Calculations on SnZnTe<sub>2</sub> in R-3m with DFT-PBE yield an average DOS within approximately ±0.2 eV of the Fermi level of 0.315 states/eV per atom and an average v<sub>F</sub> of 6.994 10⁵ m/s.

Calculations on In<sub>2</sub>BN<sub>3</sub> in P6<sub>3</sub>mc with SevenNet-l3i5 (machine-learned potential) yield an atomic volume of 12.7 Å3/atom.

With DFT-PBE, we obtain for SnSi3 in P-4m2 (on the lattice of GeSi3) (remark: without LO-TO splitting) an ω<sub>max</sub>(Γ) of 518 cm^-1.

Calculations on Ni<sub>4</sub>MnGe<sub>3</sub> in I4/mmm (in the Ni<sub>4</sub>MnCu<sub>3</sub> lattice) with DFT-PBEsol yield a net magnetization of 0.39 μ_B/atom.

With DFT-PBEsol, we obtain for Nb<sub>2</sub>CN in P-3m1 a computed band gap of 0.00 eV.

Calculations on MnFePtPd in Pmmm (at 10 GPa) with DFT-PBEsol yield an atomic volume of 12.9 Å3/atom.

With rVV10, we obtain for AlBNAs in P-6m2 (remark: without LO-TO splitting) an ω<sub>max</sub>(Γ) of 923 cm^-1.

Calculations on TiSi<sub>2</sub>C<sub>3</sub> in P3m1 with DFT-PBEsol yield a C33 of 397.3 GPa and a C44 of 40.25 GPa.

Calculations on GaAlPSb in Pmm2 with DFT (LDA) yield a transverse wave speed c<sub>T</sub> in a polycrystalline solid of 2.987 km s⁻¹ and a Θ<sub>D</sub> (elastic) of 344.0 K.

With DFT-PBE, we obtain for lithium metatantalate in R-3c an atomic volume of 10.9 Å3/atom. Experiment gives LiTaO3 (R3c) a volume of 10.56 Å³/atom (diffraction).

With MACE-MPA-0 (machine-learned potential), we obtain for rock-salt SnSe in Fm-3m an atomic volume of 27.6 Å3/atom. As measured, it has a volume of 27.27 Å³/atom (diffraction).

Calculations on vacancy-ordered double perovskite rubidium hexachlorostannate(IV) with DFT-r2SCAN yield a CBM effective mass of 0.53 m_0.